orthorhombic MgGeN2 was studied in r2SCAN meta-GGA, where its clamped-ion permittivity ε∞ computed with the r2SCAN functional equals 4.66.
cubic Ta2Co6B in Fm-3m, #225 was studied in r2SCAN meta-GGA, where its absolute ratio of negative- to positive-Grüneisen mode contributions to thermal expansion at room temperature, calculated with r²SCAN equals 0.00 %, its direction-averaged CLTE at room temperature (full QHA with r2SCAN) equals 8.6 ppm/K and its r2SCAN-estimated thermal pressure coefficient αK_T at high temperature equals 6.31 MPa/K.
Within Boltzmann equation in r2SCAN, with Ba's mass set to 34.3, orthorhombic Ba2YGaTe5 in Cmc21, #36 (temperature: 300, mass of: Ba, mass: 34.3) is found to have a directionally averaged κL at room temperature from the r2SCAN phonon BTE with one element's mass altered of 1.51 W/m·K, a r2SCAN Boltzmann-transport lattice thermal conductivity κl along the best-conducting direction at room temperature after mass substitution on one element of 2.95 W/m·K, a κ_lat along the lowest-conductivity axis (T = 300 K, BTE, r²SCAN, mass of one atomic species changed) of 0.71 W/m·K, a lattice thermal conductivity anisotropy κ_max/κ_min at room temperature with one element's mass changed (BTE, r2SCAN) of 4.14, an orientationally averaged lattice thermal conductivity κl at room temperature with monoisotopic elements and mass substitution on one species (Peierls–Boltzmann equation, r2SCAN) of 1.52 W/m·K and a mean phonon Γ/ω at room temperature (r2SCAN BTE, atomic mass of one species altered) of 2.09 %.
Within r2SCAN+rVV10, the (100) tetragonal Sr2Sb surface in I4/mmm, #139 is found to have a work function Φ of 2.7 eV.
monoclinic Ba2SrUO6 in P21/c, #14 was studied in r2SCAN meta-GGA, where its volumetric mass density equals 6.63 g/cm3, its energy above the convex hull of competing phases equals -31 meV atom⁻¹ and its cohesive energy of the solid equals 6.18 eV atom⁻¹.
Within r2SCAN meta-GGA, monoclinic Ca3GaN3 in P21/c, #14 is found to have a net magnetic moment μ of 0.0 Bohr magnetons per atom.
SrNb2O6 in P21/c was studied in r2SCAN meta-GGA, where its net magnetic moment μ equals 0.0 Bohr magnetons per atom.
Within r2SCAN+rVV10, orthorhombic LuWN2 in Pnma, #62 is found to have a cell volume per atom of 11 Å³/atom.
Zr3CBi in Cmcm was studied in DFT (PBEsol), where its E_f equals -0.7 eV atom⁻¹.
tetragonal CdZn3Te4 in I-42m, #121 was studied in r2SCAN meta-GGA, where its volumetric mass density equals 5.65 g/cm3, its energy above the convex hull of competing phases equals 7 meV atom⁻¹ and its cohesive energy of the solid equals 2.38 eV atom⁻¹.
Within r2SCAN meta-GGA, orthorhombic SrIrIn2 in Cmcm, #63 is found to have an E_f of -0.5 eV atom⁻¹.
Within HSE06 hybrid DFT, GdSbTe3 in Pnma is found to have a theoretical energy band gap of 1.0 eV.
monoclinic SrZnB2O5 in C2, #5 was studied in strained cells' stresses (r2SCAN), where its longitudinal elastic modulus (AMSET input) equals 110 GPa.
Within DFT (PBEsol), monoclinic CsTlPb in Cm, #8 is found to have an elastic shear modulus of 7 GPa and a tensile modulus of 18 GPa.
Li2SiO3 in Cmc21 was studied in a photodiode's simulation (drift-diffusion, with HSE06's gap and AMSET on r2SCAN's bands), where its photodiode quantum efficiency (QE) at 248 nm equals 0.00 %.
Within r2SCAN+rVV10, AsSe2 in C2 is found to have an elastic shear modulus of 9 GPa and a tensile modulus of 24 GPa.
tetragonal Ag8In in I4/mmm, #139 was studied in r2SCAN meta-GGA, where its elastic shear modulus equals 28 GPa and its tensile modulus equals 76 GPa.
Within r2SCAN meta-GGA, cubic BiRhSe in P213, #198 is found to have an elastic shear modulus of 63 GPa and a tensile modulus of 158 GPa.
Ir3Te2Se6 in R-3 was studied in r2SCAN meta-GGA, where its elastic shear modulus equals 57 GPa and its tensile modulus equals 140 GPa.
Zr3O in R32 was studied in r2SCAN meta-GGA, where its cell volume per atom equals 18 Å³/atom. In the lab, Zr3O (R-3c) shows a volume of 17.83 Å³/atom (diffraction).
cubic Gd2RhIr in Fm-3m, #225 was studied in r2SCAN, with independent particles, where its imaginary refractive index k of the film at 193 nm equals 2.34, its film RI at 193 nm equals 1.72 and its thickness giving an optical density (OD) of 3 at a wavelength of 193 nm equals 46 nm.
Within HSE06 hybrid DFT, monoclinic Ba2Zr3S8 in C2/m, #12 is found to have a theoretical energy band gap of 2.4 eV.
chalcostibite-type CuSbSe2 was studied in HSE06, with r2SCAN's spin-orbit correction, where its theoretical photodiode band gap equals 1.17 eV.
ilmenite-type CdGeO3 was studied in a model fitted to full electron-phonon transport (PBEsol, on bands fitted to HSE06's), where its optimal orientation-averaged p-type S²σ from a model fitted to full e-ph matrix elements equals 11 μW/(cm K²).